compound, space group, functional, shear modulus (Hill average) [GPa], Young's modulus (Hill average) [GPa], elastic constant C11 [GPa], elastic constant C12 [GPa], elastic constant C44 [GPa], expt.
AlSb, F-43m, PBE+D3(BJ), 30.19, 76.75, 83.17, 42.20, 39.16, "shear modulus 31.9 GPa, Young's modulus 79.4 GPa (zincblende, isotropic polycrystal average), C11 89.39 GPa (sphalerite, 300 K, ultrasonic wave propagation), C12 44.27 GPa (single crystal, 300 K), C44 40.76 GPa (single crystal, 298 K)"